When CuPt-ordered GaInP₂(112̄0) (film thickness 4.0 Å) is calculated with DFT-LDA, the IP is 5.1 eV.
We ran r2SCAN meta-GGA on Al on the Ge site (Al_{Ge}) (6-fold site) in Ge₃Si₃N₈ in Imm2 (site fraction 1/6) and found that its substitutional energy is -1.6 eV.
When TiO₂-II(001) in Pbcn (film thickness 9.8 Å) is calculated with HSE06 hybrid DFT, the computed energy band gap is 4.0 eV. Measurements on TiO2 (Pbcn) find a band gap of 3.18 eV (powder, nanostructure, valence-loss EELS and UV-VIS diffuse reflectance).
When Ni₃Pt(110) in P4/mmm (film thickness 7.4 Å) is calculated with PET-OMat-S (machine-learned potential), the surface energy is 2.2 J/m^2.